Simulation summary

a CoRh(11-20) slab (space group R-3m, no. 166) (7.8 Å thick film) was studied in PBEsol, where its mean density of states in a window of roughly ±0.2 eV centred on EF equals 1.511 states/eV per atom, its degree of spin polarisation around EF equals -21.40 % and its largest local magnetic moment (spin contribution) equals 1.922 μB. Within PBE+D3, an Al2SrSi2(10-11) slab (space group P-3m1, no. 164) (13.1 Å thick film) (remark: doubtful) is found to have a mean density of states in a window of roughly ±0.2 eV centred on EF of 0.062 states/eV per atom. a Rb2O(10-11) slab (space group R-3m, no. 166) (10.9 Å thick film) was studied in PBEsol, where its EA equals 1.39 eV. Within PBEsol, the (0001) surface of C40 TaSi2 (space group P6422) (10.9 Å film) is found to have an E_surf of 2.62 J m-2. MoFePSb (space group Pm, no. 6) was studied in MACE-MPA-0 (machine-learned potential), where its arithmetic mean of the Voigt and Reuss shear moduli equals 73.64 GPa and its aggregate Young's modulus Y (VRH) equals 186.5 GPa. Pd2GeSi (space group Pmn21, no. 31) was studied in vdW-DF-cx, where its mean density of states in a window of roughly ±0.4 eV centred on EF equals 0.261 states/eV per atom. Neutral Zn_Mg in ZnMgO2 (space group P-6m2, no. 187) (32-atom cell, μi = μi(pure element)) was studied in SevenNet-0 (machine-learned potential), where its energy of formation equals 2.65 eV. an InNaF4(11-20) slab (space group R-3m, no. 166) (3.9 Å thick film) was studied in LDA (remark: doubtful: it includes the strain energy of another functional's geometry), where its E_surf equals 0.34 J m-2. Hf_Nb (site 1 of 2) in TaNb2TiC4 (space group P2/m, no. 10) (with 25% hafnium) was studied in MS2, where its mean density of states in a window of roughly ±0.4 eV centred on EF equals 0.307 states/eV per atom. Neutral V_Si in a sheet of HgSiCSe (in-plane strain εxx = εyy = +1.5%, 36 atoms per cell, elemental reference states) was studied in PBE, where its energy of formation equals 0.18 eV. Within PBEsol, a slab cut parallel to the (0001) plane of Zr (~13 Å thick) is found to have a work function φ of 4.31 eV. A sheet of MoSSe (space group Cm) (5 layers) was studied in vdW-DF, where its calculated electronic band gap equals 0.81 eV. When MoSSe (Janus 1H monolayer, P3m1) is measured, the optical gap is 1.75 eV (monolayer, 77 K, photoluminescence). Within SevenNet-l3i5+D3(BJ) (machine-learned potential), neutral V_Cd (site 4 of 4) in Cd6SSe5 (space group R3, no. 146) (24-atom cell, μi = μi(pure element)) is found to have an energy of formation of 2.91 eV. Within LDA, Al substituting for Pb (6-fold site) in Rh3Pb2Se2 (space group R-3m) (1 in 8) is found to have a mean density of states in a window of roughly ±0.4 eV centred on EF of 0.470 states/eV per atom. P_As in ThCr2Si2-type Ru2BaAs2 (1 in every 10 substituted) was studied in PBEsol, where its mean density of states in a window of roughly ±0.4 eV centred on EF equals 0.402 states/eV per atom. A sheet of 1T-PtSe2 (space group P-3m1) (2 layers) was studied in PBE+D3(BJ), where its cleaving energy equals 0.73 J m-2. a c-BAs(110) slab (15.2 Å thick film) was studied in LDA, where its calculated electronic band gap equals 0.22 eV. Experimentally, BAs (cubic, F-43m) has a band gap of 2.1 eV (single crystal, (110) face, approximate, interior of cleaved surface, p-type, possible tip-induced band bending, scanning tunnelling spectroscopy). Al substituting for Sn in Nb6InSn (space group Pm-3) (1 in 4) was studied in PBE, where its a-axis lattice constant equals 5.304 angstrom, its average distance from the dopant site to its 12 nearest neighbors equals 2.888 angstrom and its relative change in volume per atom equals -0.787 %. A slab cut parallel to the (110) plane of GaZnNi2 (~8 Å thick, outermost Ga replaced by In) was studied in LDA, where its work function φ equals 4.50 eV. Cd substituting for Al (next to 3 As and 1 Bi) in Ga2Al2As3Bi (space group Pm) (25% Cd) was studied in PBE, where its a-axis lattice constant equals 7.423 angstrom, its unit cell dimension b equals 4.169 angstrom, its c-axis lattice parameter equals 7.314 angstrom, its average distance from the dopant site to its 4 nearest neighbors equals 2.659 angstrom and its relative change in volume per atom equals 1.881 %. Within LDA, the (11-20) surface of MoSiC2 (space group P63mc) (4.7 Å film) is found to have a mean density of states in a window of roughly ±0.2 eV centred on EF of 0.333 states/eV per atom. Within PBE, a sheet of Ge2CrMoTe6 (remark: doubtful: the cell and its end members may not have kept one structure) is found to have an E_mix (reference: GeCrTe3 and GeMoTe3 sheets of the same type) of -2.958 meV per atom. Within PBEsol, a (11-20) film of ZrWC2 (about 9 Å thick (on the ordered crystal's own axes), with Nb for the outermost W) is found to have a work function φ of 3.55 eV. Within HSE06@PBE, a ZrHfO4(010) slab (space group P21/m, no. 11) (7.2 Å thick film) is found to have an ionization potential of 7.17 eV.